Simulation summary

We ran HSE06 on ScAgO2 [P63/mmc, no. 194] (at 4 GPa) and found that its calculated Eg (direct) is 4.204 eV.

We ran r2SCAN on Si2Ge3 [R-3m, no. 166] and found that its mass density is 4.201 g/cc, its nearest-neighbor distance averaged over all atoms is 2.395 angstrom, its length of lattice vector a is 3.943 angstrom, its lattice constant c is 48.27 angstrom and its average of the 4 shortest interatomic distances from the Si site is 2.392 angstrom.

We ran HSE06 on AgAu2TeSe3I [Cm, no. 8] (+3% uniaxial strain along [001], other dimensions held) and found that its calculated electronic band gap is 1.36 eV.

When TaWIr10 [C2/m, no. 12] is calculated with HSE06, the calculated electronic band gap is 0.00 eV.

When RbPBr6 [C2/m, no. 12] (+3% biaxial strain in the (001) plane) is calculated with r2SCAN, the calculated electronic band gap is 0.61 eV.

We ran PET-OMAD-S (machine-learned potential) on TaZr2CN2 [I4mm, no. 107] and found that its ΔHf is -1.41 eV per atom.

We ran PBEsol on Mg2Zn3CdSe2Te4 [C2, no. 5] and found that its volume per atom is 28.4 Å³/atom.

When Y2ZrInO [P4/mmm, no. 123] is calculated with HSE06, the density of states N(E) averaged over approximately EF ± 0.2 eV is 0.558 states/eV per atom.

We ran BEEF-vdW on ZrIn2Ga [P4/mmm, no. 123] and found that its density of states N(E) averaged over approximately EF ± 0.2 eV is 0.405 states/eV per atom and its Fermi velocity averaged over the Fermi surface is 6.408 10⁵ m/s.

We ran HSE06 on VNi2Zn [P4/mmm, no. 123] and found that its calculated electronic band gap is 0.00 eV.

When MoSiGe [P3212, no. 153] (at 9 GPa) is calculated with PBEsol, the lowest optical phonon frequency at Γ (imaginary shown as negative) is 155.0 cm⁻¹.

When FePt4 [I4/m, no. 87] is calculated with EAM (force field), the lowest optical phonon frequency at Γ (imaginary shown as negative) is 90.96 cm⁻¹.

We ran PBEsol on ZrTi2N3 [R32, no. 155] and found that its C33 is 607.9 GPa, its C44 is 102.8 GPa, its polycrystalline Poisson's ratio ν (Hill average) is 0.268, its polycrystalline longitudinal sound velocity is 8.792 km/s, its transverse sound velocity vt of the polycrystalline aggregate is 4.950 km/s and its Debye temperature (elastic) is 757.2 K.

We ran HSE06 on NiZnGa [Amm2, no. 38] and found that its ΔHf is -0.30 eV per atom.

When V3N [P6322, no. 182] is calculated with rMS-RPBEl, the density of states N(E) averaged over approximately EF ± 0.2 eV is 1.130 states/eV per atom.

We ran PBEsol on Sr2Mg2SeS3 [Pmm2, no. 25] and found that its B0 is 53 GPa.

When Cu2InGaTe4 [I-4, no. 82] is calculated with r2SCAN (remark: without LO-TO splitting), the highest phonon wavenumber at q = 0 (without LO–TO splitting) is 194 cm⁻¹.

When Ba5OSe4 [Immm, no. 71] is calculated with r²SCAN+D3(BJ) (remark: doubtful: it includes the strain energy of another functional's geometry), the ΔHf is -2.38 eV per atom.

We ran r2SCAN on BeCd4S4Se [R3m, no. 160] (remark: without LO-TO splitting) and found that its highest phonon wavenumber at q = 0 (without LO–TO splitting) is 605 cm⁻¹.

When InAs (wurtzite, P63mc) is measured, the band gap is 0.48 eV (nanostructure, 10 K, polarized photocurrent spectroscopy). When wurtzite InAs [P63mc, no. 186] is calculated with PBE0-1/3, the calculated electronic band gap is 1.46 eV.

In the lab, unstrained Nb (Im-3m) shows a band gap of 0 eV (a metal, no gap). We ran HSE03+SOC on Nb [Im-3m, no. 229] (+0.75% uniaxial strain along [001]) and found that its calculated electronic band gap is 0.00 eV.

When GaAl4P2As3 [Imm2] is calculated with LDA (remark: doubtful), the electron effective mass is 0.34 m_e.

In experiments on unstrained IrO2 (rutile, P42/mnm), the band gap is 0 eV (metallic, no gap). When IrO2 [P42/mnm, no. 136] (-2% uniaxial strain along [110]) is calculated with HSE06, the calculated electronic band gap is 0.00 eV.

We ran PBEsol on rutile SnO2 (-2.4% biaxial strain in the (100) plane) and found that its elastic strain energy is 11.57 meV per atom and its direction-averaged in-plane stress σip (positive for tension) is -6.117 GPa.